{"formula": "Zr₃Se₃S₂Te", "sg": "P1, triclinic", "xc": "r²SCAN+rVV10", "volume per atom [Å3/atom]": 26.0}
{"formula": "InSiTe₂S", "sg": "C2, monoclinic", "xc": "HSE06+D3(BJ)", "formation energy [eV per atom]": -0.44}
{"formula": "chromium monoselenide", "sg": "P6₃/mmc, hexagonal", "xc": "AM05+SOC", "remark": "not the ground state", "net magnetization [Bohr magnetons per atom]": 1.66}
{"formula": "HIrSSe", "sg": "R3m, rhombohedral", "xc": "vdW-DF2", "lowest zone-centre optic mode frequency (negative when imaginary) [cm^-1]": 186.2}
{"formula": "NaMg4PAs2", "sg": "P4/mmm", "xc": "PET-MAD-S 1.6+D3(BJ) (machine-learned potential)", "remark": "doubtful: the cell is unstable against strain in DFT", "C11 [GPa]": 98.58, "C12 [GPa]": 14.54, "C13 [GPa]": 6.94, "C33 [GPa]": 62.99, "C44 [GPa]": -11.85}
{"formula": "Hf₂Nb₂C₃N", "sg": "Pmmm, orthorhombic", "xc": "r2SCAN", "density [g/cm³]": 10.51, "avg. NN distance r_NN [Å]": 2.233, "lattice parameter a [Å]": 3.227, "b [Å]": 4.495, "lattice constant c [Å]": 6.458, "mean distance between the niobium site and the 6 closest atoms [Å]": 2.273}
{"formula": "W₂RuN", "sg": "P6̄m2, hexagonal", "xc": "HSEsol", "lowest zone-centre optic mode frequency (negative when imaginary) [cm^-1]": 107.7}
{"formula": "Ta₄N₃", "sg": "I4/mmm, tetragonal", "case": "+1.6% [001] uniaxial strain", "xc": "LDA", "density of states N(E) averaged over approximately E_F ± 0.2 eV [states/eV per atom]": 0.324, "strain energy [meV/atom]": 5.730, "uniaxial stress (tension positive) [GPa]": 9.841}
{"formula": "Ca₃MgAsSe₂Cl", "sg": "Immm, orthorhombic", "xc": "PBE0", "shear modulus (VRH average) [GPa]": 31.07, "Hill-averaged Young's modulus [GPa]": 76.54, "largest normal-mode wavenumber at the simulation cell's Brillouin-zone center [cm^-1]": 236.7, "alloy formation enthalpy from the I4/mmm parent compounds Ca₄AsSe₂Cl and Mg₄AsSe₂Cl [meV/atom]": 34.10, "ν_VRH": 0.232, "longitudinal sound velocity v_l (polycrystalline) [km s⁻¹]": 5.079}
{"formula": "B2 MgAg", "sg": "Pm3̄m, cubic", "xc": "r2SCAN", "density of states N(E) averaged over approximately E_F ± 0.4 eV [states/eV per atom]": 0.280}
{"formula": "Cs₂CaCd₂Se₄", "sg": "C2/m, monoclinic", "case": "-3% biaxial strain parallel to (010)", "xc": "r2SCAN", "ε_s": 9.8}
{"formula": "germanium oxide", "sg": "Pna2₁, orthorhombic", "case": "-0.5% [100] uniaxial strain", "xc": "r2SCAN", "volume per atom [Å3/atom]": 15.4, "observed": "unstrained GeO2 (P42/mnm): volume 9.26 Å³/atom (diffraction)"}
{"formula": "Li2IrGa", "sg": "F-43m", "xc": "rSCAN", "volume per atom [Å3/atom]": 13.1, "observed": "Li2IrGa (Fm-3m): volume 13.77 Å³/atom (diffraction)"}
{"formula": "AlB2-type magnesium diboride", "sg": "P6/mmm, hexagonal", "xc": "HSE06", "remark": "doubtful: it includes the strain energy of another functional's geometry", "formation energy [eV per atom]": -0.13, "observed": "formation enthalpy -55.66 kJ/mol (calorimetry)"}
{"formula": "ScRhGa", "sg": "P6̄m2, hexagonal", "xc": "HSEsol+SOC", "remark": "without LO-TO splitting", "highest Γ-point phonon frequency [cm^-1]": 253}
{"formula": "Mo₂IrRh", "sg": "P4/mmm, tetragonal", "case": "+2.4% biaxial strain parallel to (001), zero out-of-plane strain", "xc": "PBEsol+SOC", "density of states N(E) averaged over approximately E_F ± 0.2 eV [states/eV per atom]": 0.566, "⟨v_F⟩ [10⁵ m/s]": 6.318}